DFT results

HSE06 hybrid DFT gives Bi2 Se2 Te1 in R-3m, rhombohedral a calculated band gap of 0.36 eV. Experiment gives Bi2 Se2 Te1 (alloy, R-3m) a band gap of 0.25 eV (ARPES at 10-80 K).
r2SCAN+U gives Ag1 Fe1 O2 in I-4m2, tetragonal a calculated band gap of 1.77 eV. In the lab, Ag1 Fe1 O2 (3-layer polytype, R-3m) shows an optical gap of 1.82 eV (powder, diffuse reflectance).
G0W0 with spin-orbit coupling gives KIrS2 in R-3m a calculated band gap of 2.24 eV.
HSE06 hybrid DFT gives SrCaSnS4 in Ama2 a calculated band gap of 3.61 eV.
HSE06 hybrid DFT predicts that Mo2 Pb1 S6 Sn1 in P2, monoclinic has a calculated band gap of 0.45 eV.
r2SCAN+rVV10 gives La2Ru in R-3m a calculated band gap of 0.00 eV.
DD-r2SCANH gives B2 O3 in P32, trigonal a calculated band gap of 12.69 eV. Experimentally, B2 O3 (amorphous) has an optical gap of 7.2 eV.
DFT (PBE) predicts that Au3 Ba4 Tl1 in Im-3m, cubic has a calculated band gap of 0.00 eV.
HSE06 hybrid DFT gives Bi1 Br6 Cs2 Ga1 in Fm-3m, cubic a calculated band gap of 1.06 eV.
r2SCAN meta-GGA predicts that Co1 Hf4 P1 in P6222, hexagonal has a calculated band gap of 0.00 eV.
HSEsol gives Cl6 Hg1 Pd1 Rb2 in I4/mmm, tetragonal a calculated band gap of 2.47 eV.
HSE06 hybrid DFT predicts that Hf3 Li2 O7 in P21, monoclinic has a calculated band gap of 6.23 eV.
r2SCAN meta-GGA predicts that ordered Rb0.4Na0.6N3 in C2/m, monoclinic has a calculated band gap of 4.56 eV.
r2SCAN meta-GGA predicts that Ge1 Nb3 Se6 in P63/mcm, hexagonal has a calculated band gap of 0.00 eV.
HSE06 hybrid DFT predicts that PbMg2F6 in C2/m has a calculated band gap of 5.73 eV.
DFT (PBE) gives H7 La2 Mn1 in P3m1, trigonal a calculated band gap of 1.10 eV.